Computed values

SrCaPb (Pnma, no. 62), Na-for-Ca substitution, 25% Na
functional: hybrid DFT (HSE06)
theoretical largest Eg near the Fermi energy: 0.621 eV
theoretical energy separation between the highest filled and lowest empty states: 0.000 eV

SnGeSiO6 (P312, no. 149), neutral interstitial O, 27-atom cell
functional: hybrid DFT (HSE06)
theoretical largest Eg near the Fermi energy: 3.590 eV
theoretical energy separation between the highest filled and lowest empty states: 3.590 eV

Al7NAs6 (R3)
functional: RS-DDH
theoretical largest Eg near the Fermi energy: 1.904 eV
theoretical energy separation between the highest filled and lowest empty states: 1.904 eV

ordered Hg0.25Zn0.75Se0.75Te0.25 (Pm, no. 6)
functional: hybrid DFT (HSE06)
theoretical largest Eg near the Fermi energy: 1.103 eV
theoretical energy separation between the highest filled and lowest empty states: 1.103 eV

YCd2BiO6 (R3, no. 146)
functional: LAK
remark: doubtful
theoretical largest Eg near the Fermi energy: 1.747 eV

Ge3Si5 (P-4m2)
functional: hybrid DFT (HSE06)
theoretical largest Eg near the Fermi energy: 1.048 eV
theoretical energy separation between the highest filled and lowest empty states: 1.048 eV

ZnTiN2 (I-42d, no. 122), P-for-N substitution, 1 in 16
functional: hybrid DFT (HSE06)
theoretical largest Eg near the Fermi energy: 1.993 eV
theoretical energy separation between the highest filled and lowest empty states: 1.993 eV

stishovite (SiO2) (P4_2/mnm, no. 136), Re-for-Si substitution, 1 in 16
functional: hybrid DFT (HSE06)
theoretical largest Eg near the Fermi energy: 2.466 eV
theoretical energy separation between the highest filled and lowest empty states: 1.920 eV
M_tot per cell: 1 μB
largest local spin magnetic moment μ_spin: 0.542 μB
experimental value: undoped SiO2 (P42/mnm): optical gap = 8.75 eV (single crystal, 290 K, optical absorption threshold)

Sn3Ge4SeTe6 (R3m, no. 160)
functional: DFT (r2SCAN)
theoretical largest Eg near the Fermi energy: 0.317 eV
theoretical energy separation between the highest filled and lowest empty states: 0.317 eV

ST12 Ge, substitutional Te (site 2 of 2), 2.08% Te
functional: hybrid DFT (HSE06)
theoretical largest Eg near the Fermi energy: 0.395 eV

Ga2Te5 (I4/m)
functional: BLYP
theoretical largest Eg near the Fermi energy: 1.067 eV
theoretical energy separation between the highest filled and lowest empty states: 1.067 eV
experimental value: Ga2Te5 (I4/m): smallest direct gap = 1.36 eV (film, optical absorption corrected for scattering)

ordered Mg0.375Cd0.25Zn0.375Se (Pm, no. 6), Sb-for-Se substitution (site 7 of 8), 1 in 16
functional: DFT-PBEsol
remark: doubtful: the moment doesn't fit the electron count, so bands are partly filled on this k-mesh
theoretical largest Eg near the Fermi energy: 0.316 eV
theoretical energy separation between the highest filled and lowest empty states: 0.000 eV

YScO3 (R3, no. 146)
functional: hybrid DFT (HSE06)
theoretical largest Eg near the Fermi energy: 6.084 eV
theoretical energy separation between the highest filled and lowest empty states: 6.084 eV
experimental value: YScO3 (amorphous): band gap = 6.0 eV (film)

MgCd3STe3 (R3m), neutral Te vacancy (next to 1 Cd and 3 Mg), 32-atom cell
functional: hybrid DFT (HSE06)
theoretical largest Eg near the Fermi energy: 1.313 eV
theoretical energy separation between the highest filled and lowest empty states: 1.313 eV

Zr2TiS3Se3, nanosheet
functional: HISS
theoretical largest Eg near the Fermi energy: 1.469 eV
theoretical energy separation between the highest filled and lowest empty states: 1.469 eV

Mg3Zn3S5Se (Cm)
functional: hybrid DFT (HSE06)
theoretical largest Eg near the Fermi energy: 3.623 eV
theoretical energy separation between the highest filled and lowest empty states: 3.623 eV

SrMgS2O8 (R-3, no. 148), F-for-O substitution (3-fold site), 1 in 24
functional: DSH
remark: doubtful
theoretical largest Eg near the Fermi energy: 5.651 eV

double perovskite Sr2InSbO6, Cl-for-O substitution (site 3 of 3), 1 in 24
functional: DFT-PBEsol
theoretical largest Eg near the Fermi energy: 1.641 eV
theoretical energy separation between the highest filled and lowest empty states: 0.000 eV
experimental value: undoped Sr2InSbO6 (P21/c): band gap = 4.2 eV (powder, diffuse reflectance)

B6N5P (Pmm2, no. 25), neutral P monovacancy, 48-atom cell
functional: DFT-PBEsol
theoretical largest Eg near the Fermi energy: 2.111 eV
theoretical energy separation between the highest filled and lowest empty states: 0.000 eV

ThIn2PbTe4 (P2/m, no. 10), Tl-for-In substitution (site 1 of 2), 1 in 8
functional: DD-r²SCANH
theoretical largest Eg near the Fermi energy: 0.974 eV
theoretical energy separation between the highest filled and lowest empty states: 0.974 eV

ScAuOSe (P2_1, no. 4), Cd-for-Au substitution (6-fold site), 1 in 8
functional: hybrid DFT (HSE06)
remark: doubtful
theoretical largest Eg near the Fermi energy: 0.627 eV

PbZrO3 (P2_1/c, no. 14), P-for-O substitution (next to 3 Zr), 1 in 24
functional: N12
theoretical largest Eg near the Fermi energy: 1.595 eV
theoretical energy separation between the highest filled and lowest empty states: 0.376 eV

In3Al2NP4 (Cm), O substituting for P (next to 1 Al and 3 In), 1 in 12
functional: hybrid DFT (HSE06)
remark: doubtful
theoretical largest Eg near the Fermi energy: 0.413 eV

CsGaSe2 (C2/c), Bi substituting for Se, 1 in 16
functional: sX-LDA
remark: doubtful
theoretical largest Eg near the Fermi energy: 1.183 eV